Simulation summary

Within r2SCAN, the (001) facet of PtNi2 (Immm) (3.9 Å thin film) is found to have a magnetic moment per atom of 0.73 μB per atom.
Within PBEsol, the (100) surface of CeFeSi (P4/nmm) (4.0 Å film) is found to have a magnetic moment per atom of 0.00 μB per atom.
The (110) surface of L10 PtFe (P4/mmm) (5.7 Å film) was studied in AM05, where its magnetic moment per atom equals 1.76 μB per atom.
A slab cut parallel to the (001) plane of iron monoboride (FeB) (ca. 7 Å thick) was studied in RPBE, where its magnetic moment per atom equals 0.69 μB per atom.
Within PBE, a sheet of NiO is found to have a magnetic moment per atom of 0.50 μB per atom.
The (10-10) facet of samarium monotelluride (SmTe) (P63/mmc) (3.8 Å thin film) was studied in LDA, where its magnetic moment per atom equals 3.00 μB per atom.
A sheet of CrSiTeS2 was studied in HSE06 (remark: not the ground state), where its magnetic moment per atom equals 0.60 μB per atom.
cubic potassium hexafluorochromate(IV) (Fm-3m) was studied in PBEsol, where its magnetic moment per atom equals 0.22 μB per atom.
As measured, Ni3Al (Pm-3m) has a saturation moment per atom of 0.0563 μB (magnetization measurement). Within optB88-vdW, γ′-Ni3Al (Pm-3m) is found to have a magnetic moment per atom of 0.16 μB per atom.
The (001) facet of Co3Cu2 (Immm) (12.1 Å thin film) was studied in LDA, where its magnetic moment per atom equals 0.92 μB per atom.
A slab cut parallel to the (001) plane of CoPtNi (~13 Å thick ({0001} of the parent hexagonal lattice), outermost Pt replaced by Pd) was studied in PBE, where its magnetic moment per atom equals 0.97 μB per atom.
As measured, Ni3Ga (Pm-3m) has a saturation moment per atom of 0.029 μB (doped with 0.1 at.% Fe; printed per Fe atom, magnetization). Ni3Ga (Pm-3m) was studied in PBE, where its magnetic moment per atom equals 0.19 μB per atom.
The (001) facet of Fe2CoNi (Cmcm) (8.2 Å thin film) was studied in PBE, where its magnetic moment per atom equals 2.02 μB per atom.
Within WC, Pd5Ni (P-3m1) is found to have a magnetic moment per atom of 0.39 μB per atom.
The (11-20) facet of iron palladium (FePd) (R-3m) (5.4 Å thin film) was studied in PBEsol, where its magnetic moment per atom equals 1.69 μB per atom.
HfTiV2O8 (Cm) was studied in r2SCAN, where its magnetic moment per atom equals 0.17 μB per atom.
Within PBE, the (11-20) facet of FeCoNi (P3m1) (4.0 Å thin film) is found to have a magnetic moment per atom of 1.77 μB per atom.
Within PBEsol, the (10-10) facet of manganese selenide (MnSe) (P63/mmc) (9.8 Å thin film) (remark: not the ground state) is found to have a magnetic moment per atom of 2.03 μB per atom.
holmium monosulfide (HoS) (Fm-3m) was studied in r2SCAN, where its magnetic moment per atom equals 1.80 μB per atom.
VCrPt4 (C2/m) was studied in PBE (remark: not the ground state), where its magnetic moment per atom equals 0.22 μB per atom.
The (110) facet of FeCoPtNi (P4mm) (5.5 Å thin film) was studied in PBE, where its magnetic moment per atom equals 1.49 μB per atom.
Within PBE, a slab cut parallel to the (001) plane of Fe2NiO3 (about 13 Å thick, with chromium in place of the outermost iron) (remark: doubtful) is found to have a magnetic moment per atom of 1.47 μB per atom.
In experiments on Co0.5Mn0.5Fe2O4 (Fd-3m), the saturation moment per atom is 0.53 μB (nanostructure, 4.2 K, VSM to 12 T). MnCoFe4O8 (F-43m) was studied in PBEsol, where its magnetic moment per atom equals 0.86 μB per atom.
An isolated sheet of VTaTe4 (P2/m) (layer count 1) was studied in PBE, where its magnetic moment per atom equals 0.27 μB per atom.
Ti3Co3SiGe2 (P-6) was studied in PBEsol, where its magnetic moment per atom equals 0.02 μB per atom.
Within r2SCAN, lead iron tantalate (Pb2FeTaO6) (P4/mmm) (remark: not the ground state) is found to have a magnetic moment per atom of 0.48 μB per atom.
The (110) surface of L10 NiPd (P4/mmm) (7.5 Å film) was studied in r2SCAN, where its magnetic moment per atom equals 0.62 μB per atom.
Within PBEsol, the (110) facet of L10 NiFe (P4/mmm) (3.5 Å thin film) is found to have a magnetic moment per atom of 1.78 μB per atom.
Within PBEsol, the (100) facet of manganese phosphide (MnP) (Pnma) (10.3 Å thin film) is found to have a magnetic moment per atom of 0.75 μB per atom.
Within RPBE, the (110) facet of PdNiAu2 (P4/mmm) (6.2 Å thin film) is found to have a magnetic moment per atom of 0.19 μB per atom.
The (10-10) facet of NiPt (R-3m) (6.2 Å thin film) was studied in PBEsol, where its magnetic moment per atom equals 0.56 μB per atom.
Measurements on MnGe (P213) find a saturation moment per atom of 1 μB (cubic B20 (FeSi type), ceramic, high-field magnetisation). Within PBEsol, manganese monogermanide (MnGe) (P213) is found to have a magnetic moment per atom of 0.91 μB per atom.